Calculated properties

r2SCAN meta-GGA predicts that ordered Ta0.75Nb0.25 (No. 225) has a volume of 18 Å³/atom. DFT (PBEsol) predicts that the (010) aluminum tantalate surface (No. 15) (15.0 Å slab) has an electron affinity of 4.0 eV. optB88-vdW gives a free-standing 2D crystal of beta-zirconium nitride chloride (layer number N = 1) a hole mass (harmonic mean over directions) of 2.707 m_e. DFT-LDA gives V(Se)^{×} (site 1 of 4) in ordered Ta0.5Nb0.5WSe4 (No. 25) (24-site supercell) a density of states within about 0.4 eV of the Fermi level of 0.231 states/eV per atom. WC gives V(Mn)^{×} in TiMnO3 (No. 161) (40-site supercell) a net spin moment of the cell of 3 μB and a largest spin moment on one atom of 3.758 μB. PET-OMat-S (machine-learned potential) gives Hf4TlSn2 (No. 65) a shear modulus (Hill average) of 51.25 GPa, a Young's modulus (Hill average) of 132.0 GPa, a highest zone-centre vibration of the computed cell of 227.5 cm⁻¹ and an energy of mixing from Hf4Tl3 and Hf4Sn3 in the P6/mmm structure of -11.65 meV/atom. r2SCAN meta-GGA predicts that Al2O3 (R3m) has a formation energy of -3.2 eV/atom. In the lab, Al2O3 (phase not stated) shows a formation enthalpy of -3.474 eV/atom (298.15 K). PET-OMat-S (machine-learned potential) gives V(Cd)^{×} in MgCdZnO3 (No. 156) (24-atom supercell, referenced to the pure elements) a formation energy of 3.3 eV. HSE06@PBE gives the (110) CsRbGeF6 surface (No. 216) (9.5 Å slab) an ionization energy of 10.0 eV. rVV10 gives the (001) surface of InTe (Fm-3m) (6.3 Å film) a computed band gap of 0.0 eV. When bulk InTe (tetragonal TlSe-type, I4/mcm) is measured, the band gap is 0.4 eV (77 K, scanning tunnelling spectroscopy). DFT (PBEsol) gives V(Zr)^{×} in Zr2InC MAX phase (32-site supercell) a density of states within about 0.4 eV of the Fermi level of 0.482 states/eV per atom. DFT (PBEsol) predicts that Co(Ru) in ThRu2 (No. 141) (doped at 1 in 16, biaxially strained by +1% in the (001) plane) has a lattice constant a of 5.406 Å, a lattice constant c of 7.371 Å, a mean distance from the doped site to its 6 nearest neighbours of 2.614 Å and a change in volume per atom of -0.832 %. PBE+D3(BJ) gives As(Se) (next to 6 Sb) in BiSb3Se3Te3 (No. 8) (sublattice concentration 1/9) a substitution energy of 1.0 eV. PET-OMat-S (machine-learned potential) predicts that the (001) huebnerite manganese tungstate surface (10.0 Å slab) has a surface energy of 1.1 J/m2. DFT (PBE) gives C(N)^{×} in TiHfCN (No. 123) (32-atom supercell, +0.5% in-plane biaxial strain, (001)-oriented in the ordered crystal's frame, pure-element reservoirs) a formation energy of 1.7 eV. DFT (PBEsol) gives CuBi2 (No. 140) a lowest optical phonon at the zone centre (negative if imaginary) of 12.22 cm⁻¹. RPBE+D3 predicts that a (101) surface slab of cupric oxide (≈10 Å thick, O → Se substitution at the outermost O sites) has a work function of 4.8 eV. MACE-MPA-0 (machine-learned potential) gives the (100) NiPb3P4 surface (No. 121) (5.9 Å slab) a surface energy of 0.1 J/m2. SevenNet-l3i5+D3(BJ) (machine-learned potential) predicts that Ba2Sr3Ta2Nb2O15 (No. 156) has a bulk modulus of 122 GPa. PET-OMat-S (machine-learned potential) predicts that CaHfCu7Hg3 (No. 6) has a formation energy of 0.0 eV/atom. HSE06@PBE predicts that the (11-20) ilmenite-type magnesium metagermanate surface (9.8 Å slab) has an electron affinity of 3.8 eV. BLYP gives the (100) surface of YTiSi (P4/nmm) (4.0 Å film) (remark: doubtful) a net magnetic moment of 0.4 μB/atom. DFT (PBEsol) predicts that TaNb2N5 (No. 36) has a density of 7.167 g/cm³, a mean distance to the nearest neighbour of 1.991 Å, a lattice constant a of 3.873 Å, a lattice constant b of 10.22 Å, a lattice constant c of 10.23 Å and a mean distance from Ta to its 6 nearest neighbours of 2.079 Å. HSE06@PBE gives the (010) surface of fergusonite YNbO4 (C2/c) (5.5 Å film) a computed band gap of 5.9 eV. Measurements on bulk YNbO4 (C2/c) find an optical gap of 4.3 eV (luminescence excitation spectrum).